DFT results

| crystal | space group | case | expt. | functional | remark | result |
|---|---|---|---|---|---|---|
| Ir2Rh4Al3Sn3 | Pmmm | - | - | GGA-PBEsol | - | cell volume per atom 15.0 Å^3/atom |
| CuMn$_{3}$Ag$_{2}$ intermetallic | No. 6 | - | - | HSE | - | cell volume per atom 16.4 Å^3/atom |
| copper aluminum sulfide (Cu$_{3}$AlS$_{4}$) | No. 121 | - | - | HSE | doubtful: it includes the strain energy of another functional's geometry | ΔE$_{f}$ -0.51 eV per atom |
| Na$_{3}$BrI$_{2}$ | No. 9 | P1 ordering, 56% unlike pairs | - | MACE-MPA-0 (machine-learned potential) | - | G$_{Hill}$ 1.40 GPa; E$_{VRH}$ 4.04 GPa; highest Gamma-point phonon wavenumber of the calculated cell 164.2 cm⁻¹; energy relative to the ordered Imm2 structure -0.569 meV atom⁻¹; Hill-averaged Poisson ratio 0.445; polycrystalline longitudinal elastic wave velocity v$_{l}$ 2.321 km/s |
| Nb2IrCo | R-3m | - | - | r²SCAN | - | density of states within about 0.4 eV of the Fermi energy 0.886 states/eV per atom; C$_{11}$ 285.8 GPa; C$_{12}$ 241.9 GPa; C$_{13}$ 152.9 GPa; C$_{33}$ 300.7 GPa; C$_{44}$ -46.96 GPa |
| nickel copper silicide (Ni$_{5}$CuSi$_{4}$) | No. 123 | - | - | r²SCAN | - | ΔE$_{f}$ -0.29 eV per atom |
| MnCo intermetallic | No. 62 | - | - | HSE | - | cell volume per atom 9.9 Å^3/atom |
| In$_{6}$PAs$_{5}$ | No. 146 | - | - | SCAN+rVV10 | doubtful: the gap is so narrow that the bands may be crossed or inverted | calculated direct gap E$_{g}$,dir 0.091 eV |
| AuPTe | Cm | +1.2% uniaxial strain along [010] | - | r²SCAN | doubtful: it relaxed to a cell whose proportions differ from the given one's by over 8% | cell volume per atom 24.5 Å^3/atom |
| TaSi$_{3}$C$_{4}$ | No. 160 | - | - | r²SCAN | - | density of states within about 0.2 eV of the Fermi energy 0.308 states/eV per atom |
| Sc$_{2}$GaZn intermetallic | No. 225 | - | - | GGA-PBEsol | - | cell volume per atom 18.0 Å^3/atom |
| CoPd intermetallic | No. 166 | P = 12 GPa | - | MEAM (force field) | - | cell volume per atom 12.6 Å^3/atom |
| titanium molybdenum rhenium sulfide (TiMoReS$_{6}$) | No. 156 | P = 4 GPa | - | rVV10 | - | cell volume per atom 17.4 Å^3/atom |
| barium indium oxide (BaIn$_{2}$O$_{4}$) | No. 139 | in the unit cell of SrIn$_{2}$O$_{4}$ | unstrained BaIn2O4 (monoclinic, P21/c): band gap = 2.8 eV (powder, diffuse reflectance) | HSE06+D3(BJ) | - | calculated electronic band gap 2.43 eV |
| Cs2Te5 | C2/m | - | - | r²SCAN | - | m$_{e}$* 0.31 mₑ |
| C6H2B2Cl2Te4 | P-1 | at 2 GPa | - | GW (G₀W₀@PBEsol) | - | calculated direct gap E$_{g}$,dir 3.112 eV |